crystal, space group, case, method, remark, result, lab value
C7H3ClN2O2, "P-1, #2", -, evGW0@r²SCAN, -, calculated energy band gap 6.2 eV, -
Ca3BeN2O, "P4/mmm, #123", -, MACE-MPA-0 (machine-learned potential), -, lowest zone-center optical phonon frequency (negative if imaginary) 125.6 cm⁻¹, -
C24H28N2O4, "C2/c, #15", at 3 GPa, r²SCAN+rVV10, -, calculated minimum vertical band gap 1.512 eV, -
D022 ZrAl3, I4/mmm, -, PET-OMat-S (machine-learned potential), -, formation energy per atom -0.5 eV per atom, "ZrAl3 (D023 tetragonal (tI16), I4/mmm): formation enthalpy = -206.4 kJ/mol (298 K, solution calorimetry in liquid Al)"
Ga3Al5N7P, "P3m1, #156", -, revPBE0, "doubtful: the run may have ended in a false, metastable or unconverged electronic or spin state", calculated minimum vertical band gap 0.737 eV, -
C3H5N3O8, "Cmc21, #36", -, rVV10, -, lattice parameter along the a axis 14.06 Å; D_calc 1.841 g/cm3; mean nearest-neighbor separation 1.191 Å, "a = 14.046, b = 9.607, c = 5.903 Å (293 K, diffraction, on the paper's own axes)"
HfNiGe2 (hafnium nickel germanide), "Pmn21, #31", (100) in-plane biaxial strain of -1.5%, r2SCAN, -, maximum distance from Ge to its first-shell neighbors 3.046 Å; strain along the (100) plane normal 1.096 %, -
TiNbSb (titanium niobium antimonide), "I4mm, #107", -, PET-OMat-S (machine-learned potential), -, elastic tensor component C44 70.31 GPa; Hill-averaged Poisson ratio 0.279; polycrystalline longitudinal elastic wave velocity v_l 5.384 km/s; polycrystalline shear wave velocity 2.983 km/s; θ_D from the mean sound velocity 372.2 K, -